HSE06 predicts that Cd3Mg2SSe4 (11-20) (R3m) (4.2 Å thick film) has an ionisation energy of 6.62 eV.
PBEsol+DMFT gives CFeLaN (P4/nmm) a largest persistent d-electron local moment in the paramagnet of 0.260 μ_B, a largest equal-time local magnetic moment of any d shell of 1.760 μ_B and a quasiparticle mass renormalisation of 1.417.
PBEsol predicts that ScW (100) (P4/nmm) (11.2 Å thick film) has a work function φ of 3.64 eV.
HSE06 gives a neutral Zn(Hg) center in HgMgTe4Zn2 (P3m1) (32-atom host supercell) a calculated largest energy gap near the Fermi level of 1.526 eV and a calculated energy gap between occupied and unoccupied states of 1.526 eV.
HSE06 gives Ga substituting for Cu in L10 AuCu (P4/mmm) (1 in 16) (remark: doubtful: it relaxed to a cell whose proportions differ from the given one's by over 8%) a substitutional energy of -0.32 eV.
PBEsol gives In4Rh2Sc3 (P-6) a density of states N(E) averaged over approximately EF ± 0.4 eV of 0.544 states/eV per atom.
r2SCAN gives the (110) surface of Fe5Ir (P4/mmm) (7.9 Å film) a mean nearest-neighbor separation of 2.474 Å, a slab thickness between the outermost nuclei of 6.277 Å and a minimum interatomic distance of 2.429 Å.
r2SCAN predicts that InS2Te (10-10) (R-3m) (10.9 Å thick film) has a mean nearest-neighbor separation of 2.543 Å, a slab thickness between the outermost nuclei of 10.59 Å and a minimum interatomic distance of 2.310 Å.
HSE06 gives the (100) surface of MgCd2O3 (Cmc21) (15.8 Å film) an ionisation energy of 6.52 eV.
HSE06 gives P substituting for Se in InSbSe2 (R-3m) (1 in 14) a calculated energy gap between occupied and unoccupied states of 0.000 eV.
r2SCAN predicts that HgMgTe2 (100) (Pmn2_1) (9.2 Å thick film) has a calculated Eg of 1.78 eV.
r²SCAN+D4 predicts that a S(Se) center in Al2MgSe4 (P-42m) (substitution level 1/16) (remark: doubtful: it includes the strain energy of another functional's geometry) has a substitutional energy of -0.49 eV.
r2SCAN predicts that NbPdZn2 (110) (P4/mmm) (8.1 Å thick film) has a mean nearest-neighbor separation of 2.625 Å, a slab thickness between the outermost nuclei of 6.335 Å and a minimum interatomic distance of 2.587 Å.
r2SCAN gives a neutral Se(i) center in Cd2S5SeZn4 (Cm) (36-atom host supercell) a largest atomic shift in the host crystal of 1.291 Å.
r2SCAN predicts that a Pd(Ca) center in calcium metagermanate perovskite (Pnma) (substitution level 1/8) has a substitutional energy of 7.90 eV.
PBEsol predicts that the (010) surface of Cs2Cd2SnTe4 (C2/m) (9.3 Å film) has a surface energy per unit area of 0.29 J/m^2.
In the lab, GeS0.25Se0.75 (alloy, Pnma) shows a band gap of 1.27 eV (nanostructure, diffuse reflectance). HSE06 gives a sheet of Ge4SSe3 (Cmc21) (2 layers) a calculated Eg of 1.63 eV.
mBEEF predicts that Ag6Al (C2/m) has a calculated Eg of 0.00 eV.
r2SCAN gives a Sn(In) center (next to 3 Cu, 3 In and 8 Ni) in Cu3In4Ni5 (P3m1) (substitution level 1/12) an a of 4.258 Å, a unit-cell parameter c of 10.61 Å, a mean dopant-site bond length (CN = 14) of 2.809 Å and a change in average atomic volume of 0.093 %.
GAM predicts that AuNiPd2 (110) (P4/mmm) (3.9 Å thick film) has a density of states N(E) averaged over approximately EF ± 0.2 eV of 1.467 states/eV per atom, a spin polarization near EF of -78.16 % and a maximum spin magnetic moment on a single atom of 0.997 μ_B.
LDA predicts that C substituting for N (site 1 of 4) in ScIn3Al4N8 (C2) (1 in 16) has a calculated largest energy gap near the Fermi level of 1.127 eV and a calculated energy gap between occupied and unoccupied states of 0.000 eV.
When undoped Bi2MoO6 (orthorhombic gamma (Aurivillius), Pca21) is measured, the band gap is 2.64 eV (powder, UV-visible diffuse reflectance). HISS gives Ti substituting for Bi in Bi2MoO6 (P42/mnm) (1 in 8) (remark: doubtful) a calculated largest energy gap near the Fermi level of 1.900 eV.
rev-vdW-DF2 gives a neutral V(Pd) center (site 5 of 5) in AuIn3Pd12 (P4/mmm) (vs. pure elements, 32 atoms/cell) (remark: doubtful: it includes the strain energy of another functional's geometry) an E_f of 1.03 eV.
r2SCAN predicts that InSe2V (P-6m2) has a density of states N(E) averaged over approximately EF ± 0.4 eV of 0.558 states/eV per atom.
r2SCAN gives a Pb(In) center in InPd2Zr3 (P4/mmm) (substitution level 1/4) a density of states N(E) averaged over approximately EF ± 0.4 eV of 0.824 states/eV per atom.
LDA predicts that the (100) surface of V5Al2 (C2/m) (4.6 Å film) (remark: doubtful: it includes the strain energy of another functional's geometry) has a surface energy per unit area of 2.54 J/m^2.
HSE06 predicts that a Ca(Pd) center in Cu3Au-type Pd3Sn (substitution level 1/24) (remark: doubtful) has a substitutional energy of 0.09 eV.
PBEsol predicts that MoO6Ra2Y (110) (Fm-3m) (8.9 Å thick film) has a density of states N(E) averaged over approximately EF ± 0.2 eV of 0.481 states/eV per atom.
MACE-MPA-0 (machine-learned potential) gives La3NiSn (P6_3/mmc) a compression modulus of 32 GPa.
HSE06@PBE gives AlAs2Ga2P (010) (Imm2) (7.9 Å thick film) an ionisation energy of 5.60 eV.
N12 gives a neutral Ge-on-Al antisite in CaPt2AlGe (P4/nmm) (30-atom cell, from the pure elements) (remark: doubtful: it includes the strain energy of another functional's geometry) an E_f of 0.50 eV.
vdW-DF2 predicts that GaPt2Zr2 (C2/c) has a density of states N(E) averaged over approximately EF ± 0.2 eV of 0.792 states/eV per atom.